- Ta₃Si₂ (#127): r2SCAN rigidity modulus 130 GPa, E-modulus 327 GPa
- Na₂GeS₃ (#14): r2SCAN+rVV10 lattice thermal conductivity along the a axis at room temperature from the Boltzmann transport equation with r2SCAN 1.16 W m⁻¹ K⁻¹, phonon thermal conductivity along b at room temperature from r²SCAN Boltzmann transport calculations 0.84 W m⁻¹ K⁻¹, lattice thermal conductivity κL in the c direction at room temperature from the phonon BTE with the r2SCAN functional 1.45 W m⁻¹ K⁻¹, κ-weighted median phonon MFP (r2SCAN, BTE, 300 K) 13.9 nm, directionally averaged lattice thermal conductivity κl at room temperature for a monoisotopic composition (Peierls–Boltzmann equation, r2SCAN) 1.16 W m⁻¹ K⁻¹, four-phonon contribution to the total scattering rate of heat-carrying phonons at room temperature (BTE, r2SCAN) 12.4 %
- YZn₁₁Al(0 0 1) surface (#44): r2SCAN E_surf 1.13 J/m²
- ferric orthophosphate-II, wavelength: 209: HSE06 with independent particles HSE06 absorption coefficient at 209 nm 30.40 per μm, ion-clamped IPA dielectric constant computed on HSE06 bands 3.45, Abbe number from the HSE06 band structure 18.0
- half-Heusler HfPdSn (F-43m): r2SCAN net magnetization 0.00 Bohr magnetons per atom
- SrLaTe₂ (#166), wavelength: 1064, thickness: 10: PBEsol, for the best-conducting or the mean polarisation lowest plasmon energy for the electric field along the most conductive direction or averaged over directions 1.22 eV
- ordered Mg₀.₂₅Cd₀.₇₅S (#215): HSE06 calculated E_gap 2.66 eV
- Hf₄N₃ (#166): PBEsol cell volume per atom 13.0 Å³/atom
- Y₃Pd₄ (#148), non-spin-polarized: r2SCAN density 7.98 g cm⁻³, cohesive energy per atom 5.04 eV atom⁻¹, N(EF) 0.388 per eV per atom
- ZnAuGaSe₃ (#8): HSE06 with spin-orbit coupling where it matters, at 300 K density of states effective mass for electrons mde with the HSE06 hybrid functional 0.08 m0
- CuMg₂InSe₄ (#121): r2SCANh calculated E_gap 1.82 eV
- CuAl5Se8 (F-43m): HSEsol cell volume per atom 20.4 Å³/atom
- Sc2AgTl (Fm-3m): G0W0 from HSE06 with spin-orbit coupling signed inversion gap at the G0W0 level (negative when bands are inverted) -0.39 eV, G0W0 class margin 0.06 eV
- TlPt2S3 (P-3m1): HSE06 enthalpy of formation -0.56 eV atom⁻¹
- CoRh₂O₄ (cobalt rhodium oxide) (#227): r2SCAN net magnetization 0.00 Bohr magnetons per atom
- Cr₈Re(1 0 0) surface (#139): r2SCAN work function Φ 3.95 eV
- IrAl₃ (#194), gap: HSE06: PBEsol, with independent particles film thickness required to reach an optical density of 3 at 193 nm 35 nm, n_film(193 nm) 1.84, extinction coefficient κ of the film at a wavelength of 193 nm 3.01
- CaNiGe₂ (#63): r2SCAN enthalpy of formation -0.57 eV atom⁻¹
- Na₂Zn₂Si₂O₇ (#40): HSE06 calculated E_gap 5.31 eV
- Ca₂BiScO₆ (#14): r2SCAN cell volume per atom 12.8 Å³/atom
- MgBe₂N₂(101̄1) surface (#164): r2SCAN+rVV10 ionisation energy 4.14 eV
- NiBe2 (I4/mmm): r2SCAN density 5.01 g cm⁻³, energy relative to competing phases 33 meV per atom, cohesive energy per atom 4.40 eV atom⁻¹, N(EF) 0.29 per eV per atom
- Bi₃W₂SbO₁₂ (#1): r2SCAN highest hole effective mass in any crystal direction 18.97 m0, energy separation to the next band at the valence band maximum 0.69 eV, minimum VB1–VB2 splitting over states near the VBM 0.61 eV, energy separation between the VBM and the opposite-spin valence band edge 0.00 eV
- Er4GaS2 (Cmcm): r2SCAN rigidity modulus 43 GPa, E-modulus 110 GPa
- Zn₂VO₄ (#74): HSE06, on the structure from r2SCAN+U, of the electrons alone, at long wavelengths birefringence 0.221, n 2.162
- HoFe2B2 (I4/mmm): r2SCAN density 8.57 g cm⁻³, energy relative to competing phases 48 meV per atom, N(EF) 0.29 per eV per atom
- ScCo2Sn (Fm-3m): r2SCAN flat-surface absorptance averaged over the solar spectrum 51 %, daylight transmittance at a film thickness of 200 nm 0.00 %, plasmonic figure of merit −ε′/ε″ at 555 nm 0.00, reflectance at 555 nm 45 %
- La₃Fe (#62): r2SCAN density 6.37 g cm⁻³, cohesive energy per atom 3.97 eV atom⁻¹, N(EF) 0.84 per eV per atom
- Hf₂CuGa₃(1 1 2̄) surface (#8): r2SCAN E_surf 1.68 J/m²
- Fe7Ni2 (P-3m1): r2SCAN incompressibility 186 GPa
- Cu3Ta2O8 (P-1): Boltzmann equation in the hybrid HSE06 proportion of lattice thermal conductivity due to interband phonon tunnelling at room temperature (Boltzmann transport, HSE06) 5.41 %, mean relative phonon linewidth at room temperature (HSE06) 2.1 %
- EuGe2-type barium silicide: vdW-DF-cx cell volume per atom 24.9 Å³/atom; vs experiment: volume 25.20 Å³/atom (diffraction)